Task: estimate the r2SCAN result for ScCuSn in P6₃mc.
Answer: average volume per atom 19.1 Å3/atom

Q: What does MS-B86bl give for Pd₇Cd in Fm3̄m (+2.4% uniaxial strain along [110])?
A: The average volume per atom is 15.3 Å3/atom.

Task: estimate the PBEsol+D3(BJ)-ATM result for NaAlAsH in P6₃mc.
Answer: average volume per atom 17.6 Å3/atom

Task: estimate the HSE06 result for Mg₃Pd₆Ag₂Au in C2/m (-0.8% biaxial strain in the (001) plane).
Answer: average volume per atom 15.8 Å3/atom

Task: estimate the AM05 result for BaMg₇O₈ in P6̄m2.
Answer: average volume per atom 11.4 Å3/atom

Task: estimate the PBEsol result for Hf₂MoAu in Fm3̄m.
Answer: average volume per atom 18.1 Å3/atom

Task: estimate the PBEsol result for ScYN₂ in P2/m.
Answer: average volume per atom 12.8 Å3/atom

Q: What does HSE06 give for RbLiGa₂S₄ in I4̄ (+3% biaxial strain in the (100) plane)?
A: The average volume per atom is 24.9 Å3/atom.

Task: estimate the PBEsol result for Ta₃Mo₂ in R3̄m.
Answer: average volume per atom 16.6 Å3/atom

Task: estimate the r2SCAN+D3(BJ) result for Hf6TeSe3 in Amm2.
Answer: average volume per atom 22.1 Å3/atom

Task: estimate the PBEsol result for Ga₃Al₂N₃As₂ in R3m.
Answer: average volume per atom 15.1 Å3/atom

Task: estimate the HSE06 result for TiSiO4 in Pnc2.
Answer: average volume per atom 8.8 Å3/atom

Q: What does PBEsol give for Ba₂Pt₃Ga in Pmm2?
A: The average volume per atom is 25.3 Å3/atom.

Task: estimate the HSE06 result for Mn₃Pb in P6₃/mmc.
Answer: average volume per atom 19.7 Å3/atom

Task: estimate the mBEEF result for Ag₂HgGeS₄ in I4̄2m (-2% biaxial strain in the (001) plane).
Answer: average volume per atom 23.1 Å3/atom

Task: estimate the r2SCAN+SOC result for HfZr₃Nb₄N₄ in I4mm.
Answer: average volume per atom 14.4 Å3/atom

Q: What does r2SCAN give for HfAuIn in P4/nmm?
A: The average volume per atom is 21.1 Å3/atom.

Task: estimate the HSE06 result for Cu₆Zn₂N in Fm3̄m.
Answer: average volume per atom 12.1 Å3/atom

Task: estimate the vdW-DF3-opt2 result for BeZn₃SeS₃ in Pmm2.
Answer: average volume per atom 18.9 Å3/atom

Q: What does SevenNet-l3i5 (machine-learned potential) give for AgZrPO₅ in C2/c?
A: The average volume per atom is 13.8 Å3/atom.

Task: estimate the r2SCAN+D3(BJ) result for HfZr₂S₄Se₂ in Cm.
Answer: average volume per atom 23.6 Å3/atom

Q: What does LDA give for Hf₂ZrNi in P4/mmm?
A: The average volume per atom is 17.9 Å3/atom.

Task: estimate the rMS-RPBEl result for γ-Ge3N4 in Fd-3m (-1% uniaxial strain along [001]).
Answer: average volume per atom 10.0 Å3/atom

Q: What does PET-OMAD-S (machine-learned potential) give for RhPdCuAl in F4̄3m?
A: The average volume per atom is 13.0 Å3/atom.

Q: What does PBEsol give for InGeSn4Te6 in C2/m?
A: The average volume per atom is 29.8 Å3/atom.

Q: What does PET-OMAD-S+D3(BJ) (machine-learned potential) give for HgGa₂Se₄ in P4̄2m?
A: The average volume per atom is 24.3 Å3/atom.

Q: What does PET-MAD-S 1.6 (machine-learned potential) give for LaYAgMg in P4mm (remark: doubtful: it relaxed to a cell whose proportions differ from the given one's by over 8%)?
A: The average volume per atom is 27.5 Å3/atom.

Task: estimate the r2SCAN+rVV10 result for Hf2Mo2SSe5Te2 in Pm.
Answer: average volume per atom 23.5 Å3/atom

Q: What does rev-vdW-DF2 give for antiperovskite Ca3SnO in Pm-3m?
A: The average volume per atom is 22.4 Å3/atom.
Experimentally, it has a volume of 22.59 Å³/atom (diffraction).

Q: What does HSE06 give for Cu₃SnTe₄ in I4̄2m?
A: The average volume per atom is 27.8 Å3/atom.

Q: What does TM give for V₄Mo in R3̄m (at 4 GPa) (remark: doubtful: the cell isn't fully relaxed)?
A: The average volume per atom is 13.5 Å3/atom.

Task: estimate the PBEsol result for Ga₄AlP₃As₂ in R3m (-3% biaxial strain in the (10-10) plane).
Answer: average volume per atom 20.3 Å3/atom